How well do first-principles methods describe K3Nb3Si2O13 (P-62c)?

Volume
- calculated, r²SCAN: 13.41 Å³/atom
- measured: 13.44 Å³/atom (293 K, diffraction)